Computed values

crystal, symmetry, case, measured, method, remark, result
NaBa₂Sr₂B₃N₆, No. 69, -, -, DFT-PBEsol, -, energy of formation -1.08 eV per atom
KHF2, P63/mmc, on the lattice of TlHF2, -, DFT-r2SCAN, doubtful, hole mass (harmonic mean over directions) 6.825 m_e
intermetallic YCu₂Sn₂, No. 129, +2% biaxial strain parallel to (001), -, DFT-r2SCAN, -, strain normal to the (001) plane -2.094 %
niobium chromium carbide (NbCr₃C₄), No. 221, -1% biaxial strain parallel to (001), -, DFT-r2SCAN, -, net moment 0.79 μB per atom
S, Cmcm, at 3 GPa, S (Fddd) at ambient pressure: volume = 25.32 Å³/atom (diffraction), PET-MAD-S 1.6+D3(BJ) (machine-learned potential), -, volume 21.0 Å³ per atom
Hf4ZrS9Se, P3m1, -, -, r2SCAN+D3(BJ), -, volume 22.6 Å³ per atom
ordered Hf₀.₂₅Ti₀.₇₅Si, No. 47, -, -, DFT-PBEsol, -, density of states within about 0.2 eV of the Fermi level 0.562 states/eV per atom
hafnium manganese arsenide (HfMn₂As₂), No. 139, -, -, DFT-r2SCAN, -, density 9.867 g/cm³; mean distance to the nearest neighbour 2.430 Å; lattice constant a 3.991 Å; lattice constant c 9.258 Å; mean distance from the As site to its 5 nearest neighbours 2.309 Å
strontium scandium bismuth oxide (Sr₂ScBiO₆), No. 225, -, -, DFT-HSE06, -, calculated smallest direct gap 4.000 eV
wurtz-stannite MgCu₂SiS₄, -, -0.5% biaxial strain parallel to (001), "unstrained MgCu2SiS4 (Pmn21): volume = 18.83 Å³/atom (293 K, diffraction)", DFT-PBEsol, -, volume 18.2 Å³ per atom
ScAl3B2N6, P3m1, at 10 GPa, -, DFT-r2SCAN, -, lattice constant a 2.960 Å; lattice constant c 14.51 Å; density 3.492 g/cm³; mean distance to the nearest neighbour 1.717 Å; mean distance from the Sc site to its 4 nearest neighbours 1.988 Å
tungsten titanium oxide (WTi₃O₈), No. 71, +2.4% biaxial strain parallel to (001), -, DFT-r2SCAN, -, lattice constant a 6.091 Å; lattice constant b 6.694 Å; lattice constant c 6.548 Å; density 5.665 g/cm³; mean distance to the nearest neighbour 1.981 Å; shortest distance from W to its first shell of neighbours 2.003 Å
Fe4Al, I4/m, -, -, r2SCAN-L, -, net moment 1.82 μB per atom
Y₄SiGeTe₂, No. 65, -, -, optB88-vdW, -, density of states within about 0.4 eV of the Fermi level 0.309 states/eV per atom
ordered Hg₀.₂₅Zn₀.₇₅S, No. 160, -, -, Stillinger-Weber (force field), -, bulk modulus 83 GPa
intermetallic TaMn₄Au, No. 216, -, -, TM, -, energy of formation 0.01 eV per atom